PET-MAD-S 1.6 (machine-learned potential) predicts that monoclinic MgAg2Al2 (space group #12) ((001) biaxial strain, ε = +1.2%) has a volume of 17.6 Å³/atom.
SevenNet-0 (machine-learned potential) predicts that tetragonal CuZnAl4 (space group #141) has a volume of 17.1 Å³/atom.
HSE06 gives tetragonal NbV3Ni4 (space group #107) a volume of 12.3 Å³/atom.
PET-OMat-S+D3(BJ) (machine-learned potential) gives chalcopyrite ZnSnAs2 (space group I-42d) (-0.8% uniaxial strain along [001]) a volume of 25.2 Å³/atom. Experimentally, unstrained ZnSnAs2 (I-42d) has a volume of 25.04 Å³/atom (diffraction).
HSE06 predicts that monoclinic Y2Cu2Sn (space group #10) has a volume of 21.5 Å³/atom.
PBEsol predicts that monoclinic Al2Nb4MoW5 (space group #8) has a volume of 16.1 Å³/atom.
rev-vdW-DF2 predicts that tetragonal Cd5S3Te2 (space group #119) (uniaxially strained by -0.75% along [001]) has a volume of 29.8 Å³/atom.
PBEsol gives orthorhombic Sn4SSe3 (space group #47) a volume of 25.6 Å³/atom.
HSE06 predicts that orthorhombic Y2IrSi (space group #38) has a volume of 22.0 Å³/atom.
r²SCAN+SOC predicts that orthorhombic In4AlSb4As (space group #44) has a volume of 32.5 Å³/atom.
HSE06 gives tetragonal CsCuC2 (space group #131) a volume of 28.8 Å³/atom.
r²SCAN+D4 predicts that CaO (space group P63/mmc) (+1.5% biaxial strain in the (0001) plane) has a volume of 14.0 Å³/atom. In the lab, unstrained CaO (Fm-3m) shows a volume of 13.92 Å³/atom (300 K, diffraction).
MACE-MPA-0+D3(BJ) (machine-learned potential) gives SrTiO3 (space group R3c) a volume of 12.0 Å³/atom. In experiments on SrTiO3 (Pm-3m), the volume is 11.91 Å³/atom (diffraction).
r2SCAN predicts that trigonal SrInSnH (space group #156) has a volume of 24.8 Å³/atom.
r2SCAN predicts that tetragonal NbAl3 (niobium trialuminide) (space group #123) has a volume of 16.5 Å³/atom.
PET-OMat-S (machine-learned potential) predicts that Cu5In (space group C2/m) (-3% biaxial strain in the (001) plane) has a volume of 13.0 Å³/atom.
BEEF-vdW predicts that tetragonal Li2O (lithium oxide) (space group #136) has a volume of 9.6 Å³/atom. Experiment gives Li2O (Fm-3m) a volume of 8.26 Å³/atom (diffraction).
r2SCAN predicts that rhombohedral Sr2CuZn (space group #160) has a volume of 32.8 Å³/atom.
r²SCAN0 gives orthorhombic MgCdTe2 (space group #38) a volume of 34.5 Å³/atom.
TM gives trigonal Al3BP3Sb (space group #156) a volume of 19.7 Å³/atom.
PET-MAD-S 1.6 (machine-learned potential) gives tetragonal NaTaN2 (space group #122) a volume of 15.8 Å³/atom.
PBEsol+D3 predicts that rhombohedral HgZn3Se2Te2 (space group #160) (uniaxially strained by +2% along [1-100]) has a volume of 26.6 Å³/atom.
TM predicts that orthorhombic CsAlSeS (space group #40) (uniaxially strained by +1% along [001]) has a volume of 35.0 Å³/atom.
HISS predicts that B2 RhIn ((110) biaxial strain, ε = -0.8%) has a volume of 16.0 Å³/atom. In experiments on unstrained RhIn (Pm-3m), the volume is 16.32 Å³/atom (diffraction).